{"formula": "Cr2OSI2", "sg": "No. 25", "xc": "rev-vdW-DF2", "maximum spin magnetic moment on a single atom [Bohr magnetons]": 2.957}
{"formula": "rock-salt InP", "sg": "Fm-3m", "experiment": "bulk modulus 130 GPa (NaCl, high-pressure phase, extrapolated to zero pressure, ADXD)", "xc": "MACE-MPA-0 (machine-learned potential)", "incompressibility [GPa]": 81}
{"formula": "L12 LaPb3", "sg": "Pm-3m", "xc": "PET-OMat-S (machine-learned potential)", "incompressibility [GPa]": 44}
{"formula": "NaAgCl2", "sg": "No. 123", "xc": "HSE06@PBE", "theoretical band gap [eV]": 2.80}
{"formula": "Al4ZrC4", "sg": "No. 164", "case": "+2% [1-100] uniaxial strain", "experiment": "unstrained Al4ZrC4 (P-3m1): a = 3.325, c = 21.972 Å (X-ray powder diffraction)", "xc": "r²SCAN", "unit-cell parameter a [angstrom]": 3.385, "c-axis length [angstrom]": 21.94, "ρ_calc [g cm⁻³]": 3.820, "mean nearest-neighbour (NN) spacing [angstrom]": 2.042, "smallest first-neighbour distance of aluminum [angstrom]": 1.916, "d_max from Al to its first coordination shell [angstrom]": 2.221}
{"formula": "Sr2RuNbO6", "sg": "No. 123", "xc": "GGA-PBE", "remark": "doubtful", "spin polarization P close to the Fermi level [%]": -44.57}
{"formula": "Ba4Zr3SnO12", "sg": "Im-3m", "xc": "LDA", "E_form [eV per atom]": -3.44}
{"formula": "ordered In0.25Ga0.5Al0.25Se", "sg": "No. 156", "case": "+2% (0001) biaxial strain", "xc": "PBE+D4", "directionally averaged hole effective mass (harmonic mean) [m_e]": 0.176}
{"formula": "hcp Ru", "sg": "P63/mmc", "case": "+1.12% shear strain between [0001] and [1-100]", "xc": "GGA-PBEsol", "mean nearest-neighbour (NN) spacing [angstrom]": 2.619, "smallest first-neighbour distance of ruthenium [angstrom]": 2.619, "d_max from Ru to its first coordination shell [angstrom]": 2.690}
{"formula": "tetragonal SrRuO3", "sg": "No. 140", "case": "+2.4% (001) biaxial strain", "experiment": "SrRuO3 (Pnma): ordered moment 1.4 μB (for Ru, at a low temperature, by neutron diffraction, on a powder)", "xc": "vdW-DF-cx", "average DOS within approximately ±0.2 eV of the Fermi level [states/eV per atom]": 0.739, "spin polarization P close to the Fermi level [%]": -17.80, "maximum spin magnetic moment on a single atom [Bohr magnetons]": 0.864}
{"formula": "Cr3NiO6", "sg": "No. 146", "xc": "LDA", "remark": "not the ground state; doubtful", "magnetic moment [μB/atom]": 0.90}
{"formula": "YInN2", "sg": "No. 141", "xc": "GGA-PBE", "lowest Γ-point phonon frequency excluding acoustic modes (imaginary reported as negative) [cm⁻¹]": 111.5}
{"formula": "Ni2PCl", "sg": "No. 115", "case": "+3% (001) biaxial strain", "xc": "GGA-PBE", "unit-cell parameter a [angstrom]": 3.202, "c-axis length [angstrom]": 6.455, "ρ_calc [g cm⁻³]": 4.611, "mean nearest-neighbour (NN) spacing [angstrom]": 2.225, "smallest first-neighbour distance of chlorine [angstrom]": 2.376, "d_max from Cl to its first coordination shell [angstrom]": 2.376}
{"formula": "WFeCu2Sb2", "sg": "No. 99", "case": "+4.5% [110] uniaxial strain", "xc": "GGA-PBE", "maximum spin magnetic moment on a single atom [Bohr magnetons]": 1.944}
{"formula": "TaTi4N5", "sg": "No. 187", "xc": "GGA-PBEsol", "volume [Å³ per atom]": 9.8}
{"formula": "CuGaSiO4", "sg": "Cc", "xc": "r²SCAN+D4", "remark": "doubtful", "directionally averaged hole effective mass (harmonic mean) [m_e]": 6.385}
{"formula": "L10 PtZn", "experiment": "a = 2.864, c = 3.51 Å (diffraction)", "xc": "GGA-PBE", "unit-cell parameter a [angstrom]": 2.875, "ρ_calc [g cm⁻³]": 14.79, "mean nearest-neighbour (NN) spacing [angstrom]": 2.695, "smallest first-neighbour distance of platinum [angstrom]": 2.695, "d_max from Pt to its first coordination shell [angstrom]": 2.875}
{"formula": "CuRu3", "sg": "R-3m", "case": "on the lattice of CuAl3", "xc": "GGA-PBEsol", "remark": "doubtful", "avg. Fermi velocity v_F [10⁵ m/s]": 4.144}
{"formula": "AuTe2Cl", "sg": "No. 63", "experiment": "volume 26.16 Å³/atom (diffraction)", "xc": "r²SCAN", "volume [Å³ per atom]": 27.4}
{"formula": "PbCdS2", "sg": "No. 156", "xc": "GGA-PBEsol", "ρ_calc [g cm⁻³]": 5.506, "mean nearest-neighbour (NN) spacing [angstrom]": 2.588, "unit-cell parameter a [angstrom]": 4.153, "c-axis length [angstrom]": 7.748, "average distance from the S site to its first coordination shell [angstrom]": 2.623}
{"formula": "Sr2MoTiO6", "sg": "No. 123", "xc": "LDA", "average DOS within approximately ±0.2 eV of the Fermi level [states/eV per atom]": 0.241}
{"formula": "Li2TiWO6", "sg": "No. 146", "xc": "optB88-vdW", "remark": "doubtful", "m_e* [m_e]": 1.44}
{"formula": "Cd3S2Te", "sg": "P3m1", "xc": "LDA", "Voigt–Reuss–Hill shear modulus [GPa]": 14.65, "Young's modulus (Voigt–Reuss–Hill average) [GPa]": 40.89, "second-order elastic constant C11 [GPa]": 88.65, "second-order elastic constant C12 [GPa]": 54.56, "second-order elastic constant C13 [GPa]": 49.17, "second-order elastic constant C33 [GPa]": 102.0}
{"formula": "ScTaO4", "sg": "No. 115", "xc": "rSCAN", "E_form [eV per atom]": -3.35}